Calculated properties

- Co (Fm-3m): PBE density of states within about 0.2 eV of the Fermi energy 1.130 states/eV per atom, average Fermi velocity 3.823 10⁵ m/s, spin polarization P close to the Fermi level -73.63 %, largest local spin magnetic moment μ_spin 1.698 μB, shear modulus (VRH average) 100.8 GPa, Young's modulus (Voigt–Reuss–Hill average) 262.7 GPa; vs experiment: Young's modulus 199.7 GPa (β (fcc), 298 K); Co (cubic close-packed (fcc), nanocrystalline, Fm-3m): ordered moment 1.8 μB (film, 21.6 nm, for Co, 300 K, SQUID magnetometry); Co (ε, hexagonal, P63/mmc): shear modulus 76 GPa
- Ag2Cu3Se4 (P-43m), under biaxial strain of +0.8% in the (001) plane: PBEsol (remark: doubtful) density of states within about 0.2 eV of the Fermi energy 0.731 states/eV per atom
- Ru (Fm-3m): TPSS density of states within about 0.2 eV of the Fermi energy 1.071 states/eV per atom, average Fermi velocity 6.848 10⁵ m/s
- FeCoSi (P-3m1), under biaxial strain of +2.4% in the (0001) plane, other dimensions fixed: PBE (remark: doubtful) density of states within about 0.2 eV of the Fermi energy 0.434 states/eV per atom, spin polarization P close to the Fermi level 20.43 %, strain energy Es 18.72 meV/atom
- RuIrSi4 (P4/mmm): WC density of states within about 0.2 eV of the Fermi energy 0.563 states/eV per atom
- CsCl-type CoSi (Pm-3m): r²SCAN density of states within about 0.2 eV of the Fermi energy 0.510 states/eV per atom, average Fermi velocity 2.794 10⁵ m/s, spin polarization P close to the Fermi level -64.09 %, largest local spin magnetic moment μ_spin 0.957 μB
- ZrTe2, free-standing 2D crystal: rSCAN density of states within about 0.2 eV of the Fermi energy 0.288 states/eV per atom
- Fe2Co4PbSi (R-3m), -0.5% biaxial strain in the (0001) plane: RPBE density of states within about 0.2 eV of the Fermi energy 0.639 states/eV per atom, spin polarization P close to the Fermi level -28.93 %, largest local spin magnetic moment μ_spin 2.749 μB